crystal  space group  case  functional  remark  average volume per atom [Å3/atom]  expt.
wurtzite BeTe  -  uniaxial strain ε = +1.5% along [11-20]  PET-OMat-S (machine-learned potential)  -  22.9  -
W2Ta2Ge3Si5  Pm, No. 6  -  SevenNet-0 (machine-learned potential)  -  15.0  -
ReO3-type WO3  -  -  LDA  -  13.3  WO3 (P21/c): volume = 13.24 Å³/atom (diffraction)
Pb2Zr2N3F3  Pmmm, No. 47  under 5 GPa pressure  GGA-PBE  -  14.8  -
Ti3NiSi4  Pm, No. 6  uniaxial strain ε = +0.5% along [010]  LDA  -  13.5  -
HgZn3S2Se2  Pmm2, No. 25  -  PET-MAD-S 1.6+D3(BJ) (machine-learned potential)  -  22.3  -
GaB4N3P2  R3m, No. 160  (0001)-plane biaxial strain: +2%  GFN1-xTB (tight binding)  -  10.0  -
LaYAl2O6  R32, No. 155  (0001)-plane biaxial strain: -1.5%  SevenNet-0 (machine-learned potential)  -  10.6  -
Mg5ZnO6  C2/m, No. 12  (001)-plane biaxial strain: +1.2%  rigid-ion Morse (force field)  -  9.6  -
Hf3CN2  P21/m, No. 11  -  PET-OMAD-S (machine-learned potential)  -  11.7  -
rock-salt CrN  Fm-3m  -  revPBE  not the ground state  9.2  volume = 8.92 Å³/atom (diffraction)
SnSi5C4Ge2  P3m1, No. 156  -  SevenNet-0 (machine-learned potential)  -  14.3  -
η2-AlCu  -  (001)-plane biaxial strain: -2.4%  EAM (force field)  -  13.1  unstrained AlCu (C2/m): volume = 14.03 Å³/atom (diffraction)
Mo6RuNi  Pm-3, No. 200  uniaxial strain ε = -1.5% along [001]  PET-OMat-S (machine-learned potential)  -  14.9  -
zinc-blende LiF  -  -  r²SCAN  -  9.8  LiF (Fm-3m): volume = 8.17 Å³/atom (diffraction)
Nb5Ga13  Cmmm, No. 65  uniaxial strain ε = -3% along [001]  PET-OMAD-S (machine-learned potential)  -  15.5  unstrained Nb5Ga13 (Cmmm): volume = 15.99 Å³/atom (diffraction)
Li2RhScO4  P-3m1, No. 164  -  PET-OMAD-S+D3(BJ) (machine-learned potential)  -  11.7  -
ordered W0.75Mo0.25S2  Imm2, No. 44  uniaxial strain ε = -4.5% along [100]  PET-MAD-S 1.6+D3(BJ) (machine-learned potential)  -  17.4  -
InAlAsP  Pmm2, No. 25  -  PBE+D3(BJ)  -  24.2  -
LiCu2P2  I4/mmm, No. 139  uniaxial strain ε = -1.2% along [001]  LDA  -  13.5  unstrained LiCu2P2 (I4/mmm): volume = 14.43 Å³/atom (diffraction)
Zn3S2Se  Imm2, No. 44  -  Stillinger-Weber (force field)  -  21.0  -
half-Heusler ErNiBi  F-43m, No. 216  -  GGA-PBEsol  -  21.7  -
corundum-type In2O3  -  (0001)-plane biaxial strain: -1.5%  GGA-PBEsol  -  12.6  unstrained In2O3 (R-3c): volume = 12.61 Å³/atom (diffraction)
Hf3Si3N8  R-3m  -  PET-OMat-S+D3(BJ) (machine-learned potential)  -  10.7  -
Sc2InGaN4  P21/m, No. 11  -  GGA-PBEsol  -  11.1  -
CdZnGa4O8  F-43m, No. 216  -  r²SCAN  -  11.0  -
K2TaNbO6  Pmm2  -  GGA-PBE  -  13.2  -
HfNF  F-43m  -  GGA-PBEsol  -  11.2  -
HfVO4  Pc  -  GGA-PBEsol  -  10.4  -
V6GaGe  Pm-3, No. 200  -  MACE-MPA-0 (machine-learned potential)  -  13.4  -
Rb2Se  P63/mmc, No. 194  under 0.5 GPa pressure  GGA-PBE  -  36.5  Rb2Se (Fm-3m) at ambient pressure: volume = 42.97 Å³/atom (diffraction)
ordered W0.5Mo0.5Se2  P-6m2, No. 187  -  rev-vdW-DF2  -  20.6  -